Simulation summary

Task: estimate the DFT-PBEsol result for Li8TiO6 (#148) (at 9 GPa).
Answer: average volume per atom 7.6 A^3/atom

Q: What does DFT-PBE give for TiNbMo2 (#12)?
A: The average volume per atom is 16.4 A^3/atom.

Task: estimate the DFT-PBEsol result for B2 NiMn (Pm-3m) (at 4 GPa).
Answer: average volume per atom 11.6 A^3/atom
Experimentally, NiMn (Pm-3m) at ambient pressure has a volume of 13.23 Å³/atom (diffraction).

Task: estimate the MS2 result for GaAlN2 (#156).
Answer: average volume per atom 11.1 A^3/atom

Q: What does GFN1-xTB (tight binding) give for Ga2PAs (#8)?
A: The average volume per atom is 23.2 A^3/atom.

Task: estimate the DFT-PBEsol result for Zr2Ti2Hf3Si5 (#5).
Answer: average volume per atom 17.2 A^3/atom

Q: What does DFT-PBE give for Mo4AlCP2 (#164)?
A: The average volume per atom is 14.1 A^3/atom.

Q: What does DFT (LDA) give for TiSi2O6 (C222) (+1% biaxial strain in the (001) plane)?
A: The average volume per atom is 15.4 A^3/atom.

Task: estimate the GFN1-xTB (tight binding) result for SnSiGe2 (#8) (-2% biaxial strain in the (100) plane).
Answer: average volume per atom 24.8 A^3/atom

Task: estimate the DFT-PBE result for YAl3N4 (#65).
Answer: average volume per atom 10.1 A^3/atom

Task: estimate the bond-order (force field) result for ZnTe (+3% biaxial strain in the (001) plane).
Answer: average volume per atom 28.0 A^3/atom
Measurements on unstrained ZnTe (F-43m) find a volume of 28.22 Å³/atom (diffraction).

Task: estimate the DFT-PBEsol result for HfZrCSe (#160) (+1.2% biaxial strain in the (0001) plane).
Answer: average volume per atom 16.2 A^3/atom

Task: estimate the DFT (LDA) result for CuGe3Te4 (Cmmm) (+1.6% uniaxial strain along [001]).
Answer: average volume per atom 23.8 A^3/atom

Q: What does MACE-MPA-0 (machine-learned potential) give for Hf3ZrO8 (#65)?
A: The average volume per atom is 11.0 A^3/atom.

Q: What does PET-OMat-S (machine-learned potential) give for ZrNbTa2Si4 (#47) (at 9 GPa)?
A: The average volume per atom is 15.6 A^3/atom.

Task: estimate the CHGNet 0.3.0 (machine-learned potential) result for fluorite-type CoSi2 (Fm-3m) (at 4 GPa).
Answer: average volume per atom 12.5 A^3/atom
Experimentally, CoSi2 (Fm-3m) at ambient pressure has a volume of 12.87 Å³/atom (diffraction).

Task: estimate the PW91 result for NaI (#225) (at 1 GPa).
Answer: average volume per atom 32.8 A^3/atom
Experiment gives NaI (Fm-3m) at ambient pressure a volume of 33.90 Å³/atom (diffraction).

Task: estimate the DFT-PBEsol result for YLuSi2O7 (#5) (+0.75% uniaxial strain along [010]).
Answer: average volume per atom 12.7 A^3/atom

Q: What does PBEsol+D3(BJ) give for wurtzite GaAs (#186)?
A: The average volume per atom is 22.4 A^3/atom.
Experiment gives GaAs (F-43m) a volume of 22.59 Å³/atom (diffraction).

Q: What does PET-OMat-S (machine-learned potential) give for HfO2 (#137)?
A: The average volume per atom is 11.2 A^3/atom.
In the lab, HfO2 (P21/c) shows a volume of 11.53 Å³/atom (diffraction).

Task: estimate the MACE-MPA-0 (machine-learned potential) result for HfWCSi (#160) (-2% uniaxial strain along [1-100]).
Answer: average volume per atom 14.0 A^3/atom

Task: estimate the SevenNet-l3i5 (machine-learned potential) result for NaScZr2O6 (I-42m).
Answer: average volume per atom 13.0 A^3/atom

Q: What does DFT-PBEsol give for LaTiNSe2 (I212121)?
A: The average volume per atom is 19.4 A^3/atom.

Q: What does GFN1-xTB (tight binding) give for In2Al3P5 (#44) (-1% biaxial strain in the (100) plane)?
A: The average volume per atom is 23.0 A^3/atom.